DFT results

At the PBE level, the cobalt nickel silicide Co₂NiSi₆ [P-3m1] shows a density of states within about 0.4 eV of the Fermi energy of 0.228 states/eV per atom.
At the r²SCAN level, the V-Co-Al compound VCo₂Al [Fm-3m] shows a density of states within about 0.4 eV of the Fermi energy of 0.361 states/eV per atom and a maximum atom-resolved spin moment of 1.124 μB. Experimentally, VCo2Al (Fm-3m) has an ordered moment of 0.92 μB (for Co).
According to PBEsol, a sheet of SiTe2 (remark: doubtful) has a density of states within about 0.4 eV of the Fermi energy of 0.494 states/eV per atom.
According to WC, the Y-In-Cu compound Y₂InCu [P4/mmm] has a density of states within about 0.4 eV of the Fermi energy of 0.863 states/eV per atom.
According to PBEsol, manganese antimonide (11-20) [P6₃/mmc] (4.0-Å-thick slab) has a density of states within about 0.4 eV of the Fermi energy of 0.653 states/eV per atom, a spin polarization near E_F of -28.27 % and a maximum atom-resolved spin moment of 3.020 μB.
According to PBEsol, a neutral Cu interstitial in Si7C [P-43m] (32-atom cell) has a density of states within about 0.4 eV of the Fermi energy of 0.216 states/eV per atom.
At the PBE level, neutral Pt on the Rh site in Rh-Pt compound RhPt [P4/mmm] (32 atoms per supercell) shows a density of states within about 0.4 eV of the Fermi energy of 1.644 states/eV per atom.
At the rev-vdW-DF2 level, Cr₃Ag₂SeS₅Te [P3] shows a density of states within about 0.4 eV of the Fermi energy of 0.439 states/eV per atom, a spin polarization near E_F of 70.67 % and a maximum atom-resolved spin moment of 0.731 μB.